Simulation summary

| formula | symmetry | functional | result | measured |
|---|---|---|---|---|
| GaSbO4 | Cmmm | HSE06 hybrid DFT | theoretical Eg^dir 2.99 eV; theoretical SOC-corrected band gap 3.00 eV | - |
| Cu3Ga3Te4Se2 | C2 | r2SCAN meta-GGA | theoretical Eg^dir 0.59 eV | - |
| ZrSe3 | P21/m | HSE06 hybrid DFT | theoretical Eg^dir 0.99 eV | - |
| CuYBaS3 | Cmcm | HSE06 hybrid DFT | theoretical Eg^dir 2.40 eV; calculated density 4.61 g cm⁻³; formation energy with respect to competing phases -58 meV per atom | - |
| Sb2TeSe2 | R-3m | HSE06 hybrid DFT | theoretical Eg^dir 0.82 eV | - |
| HfBaF6 | Cmme | HSE06 hybrid DFT | theoretical Eg^dir 9.58 eV | - |
| ScGeTe3 | P-31m | HSE06 hybrid DFT | theoretical Eg^dir 1.46 eV; theoretical SOC-corrected band gap 0.74 eV | - |
| Cd4SiSe6 | Cc | HSE06 hybrid DFT | theoretical Eg^dir 1.79 eV | band gap 1.74 eV (single crystal, direct, photocurrent quantum yield spectra) |
| Ti7MgLa10O30 | P3 | HSE06 hybrid DFT | theoretical Eg^dir 3.81 eV; theoretical SOC-corrected band gap 3.72 eV | - |
| sulvanite-type TaCu3Te4 | - | HSE06 hybrid DFT | theoretical Eg^dir 2.25 eV; theoretical SOC-corrected band gap 1.60 eV | - |
| Sc2LuN3 | Immm | HSE06 hybrid DFT | theoretical Eg^dir 1.70 eV; calculated density 7.06 g cm⁻³; formation energy with respect to competing phases 29 meV per atom | - |
| ZnLa2BaS5 | I4/mcm | HSE06 hybrid DFT | theoretical Eg^dir 2.29 eV; theoretical SOC-corrected band gap 2.28 eV | - |
| TaGaSr2O6 | I4/m | HSE06 hybrid DFT | theoretical Eg^dir 5.73 eV | - |
| monoclinic SnK2Br6 | - | HSE06 hybrid DFT | theoretical Eg^dir 2.90 eV; theoretical SOC-corrected band gap 2.82 eV | - |
| Sb3AsTe3 | R3m | HSE06 hybrid DFT | theoretical Eg^dir 0.08 eV; theoretical SOC-corrected band gap 0.12 eV | - |
| Ga2Ge2O7 | C2/c | HSE06 hybrid DFT | theoretical Eg^dir 4.73 eV; theoretical SOC-corrected band gap 4.73 eV; calculated density 4.92 g cm⁻³; formation energy with respect to competing phases 14 meV per atom | - |
| Ca2V2O7 | P-1 | HSEsol | theoretical Eg^dir 4.74 eV; calculated density 3.46 g cm⁻³; formation energy with respect to competing phases -40 meV per atom | band gap 2.67 eV (powder, UV-visible absorption edge) |
| HfP4O12 | Pbcn | HSE06 hybrid DFT | theoretical Eg^dir 7.18 eV | - |
| CdAg2SiS4 | Pc | HSE06 hybrid DFT | theoretical Eg^dir 2.66 eV; theoretical SOC-corrected band gap 2.58 eV | CdAg2SiS4 (Pmn21): band gap 2.56 eV (powder, diffuse reflectance) |
| CdCu2GeTe2S2 | C2 | HSE06 hybrid DFT | theoretical Eg^dir 1.04 eV | - |
| MgO | - | HSE06 hybrid DFT | theoretical Eg^dir 6.61 eV | band gap 7.8 eV (magnesia) |
| As2SeS2 | P21/c | HSE06 hybrid DFT | theoretical Eg^dir 2.62 eV | - |
| LaNbO6Te | P-1 | HSE06 hybrid DFT | theoretical Eg^dir 4.88 eV | - |
| ThK4O4 | P-421c | HSE06 hybrid DFT | theoretical Eg^dir 3.74 eV; theoretical SOC-corrected band gap 3.57 eV | - |
| KGe2N3 | Cmc21 | HSE06 hybrid DFT | theoretical Eg^dir 3.25 eV; theoretical SOC-corrected band gap 3.25 eV | - |
| TaCuO3 | R-3c | r2SCAN meta-GGA | theoretical Eg^dir 0.94 eV | band gap 2.23 eV (powder, diffuse reflectance) |
| Mg2InPN4 | Pmn21 | HSE06 hybrid DFT | theoretical Eg^dir 3.29 eV; theoretical SOC-corrected band gap 3.28 eV; calculated density 4.39 g cm⁻³; formation energy with respect to competing phases 26 meV per atom | - |
| La4Ti3O12 | R-3 | HSE06 hybrid DFT | theoretical Eg^dir 4.65 eV; theoretical SOC-corrected band gap 4.62 eV; calculated density 6.37 g cm⁻³; formation energy with respect to competing phases 28 meV per atom | band gap 3.95 eV (powder, diffuse reflectance onset) |
| Mn2AlCr3Se8 | R-3m | HSE06 hybrid DFT | theoretical Eg^dir 1.93 eV | - |
| SnBeAg2S4 | I-42m | HSE06 hybrid DFT | theoretical Eg^dir 1.47 eV | - |
| calcite-type GaBO3 | R-3c | HSE06 hybrid DFT | theoretical Eg^dir 6.26 eV | - |
| Bi2GeTe4 | R3m | HSE06+D3 | theoretical Eg^dir 0.44 eV; theoretical SOC-corrected band gap 0.00 eV; calculated density 7.63 g cm⁻³; formation energy with respect to competing phases 16 meV per atom | Bi2GeTe4 (alloy, R-3m): band gap 0.18 eV (10 K, photon-energy-dependent ARPES); Bi2GeTe4 (trigonal, R-3m): band gap 0.19 eV, density 7.512 g/cm³ (X-ray density) |